DFT results

formula, space group, theory, remark, result, experimental value
BaZnF₄, Cmc2₁, r²SCAN, -, unit-cell parameter a 4.213 Å; unit cell dimension b 14.517 Å; lattice parameter c 5.819 Å, "a = 4.184, b = 14.496, c = 5.825 Å (113 K, diffraction, on the paper's own axes)"
ε-TeI₄, -, r²SCANh, -, unit-cell parameter a 17.494 Å; lattice parameter c 12.013 Å, "a = 16.12, c = 11.2 Å (tetragonal, X-ray diffraction)"
Fe₂Mo₃O₈, P6₃mc, BEEF-vdW, -, unit-cell parameter a 5.840 Å; lattice parameter c 10.016 Å, "a = 5.782, c = 10.053 Å (kamiokite)"
Ba₄Ag₃Ge₂₀, Pm3̄n, r²SCAN+D4, -, unit-cell parameter a 10.896 Å, a = 10.84 Å (diffraction)
WCl₄, C2/m, r²SCAN0, -, unit-cell parameter a 12.259 Å; unit cell dimension b 6.427 Å; lattice parameter c 8.292 Å; angle between the a and c axes 130.55 degrees, "a = 11.782, b = 6.475, c = 8.062 Å (single crystal, single-crystal X-ray diffraction, on the paper's own axes)"
hauerite (MnS2), Pa-3, optB86b-vdW, -, unit-cell parameter a 5.499 Å, "a = 6.102 Å (pyrite, 298 K, natural hauerite)"
KYbSiS₄, P2₁, B3LYP, -, unit-cell parameter a 6.499 Å; unit cell dimension b 6.720 Å; lattice parameter c 8.733 Å; angle between the a and c axes 106.31 degrees, "a = 6.316, b = 6.557, c = 8.571 Å (single crystal, 298 K, single-crystal X-ray diffraction, on the paper's own axes)"
CoBr₂, P3̄m1, revPBE+D3, D3 may have made this false, unit-cell parameter a 3.690 Å; lattice parameter c 5.925 Å, a = 3.728 Å (CdI2 type)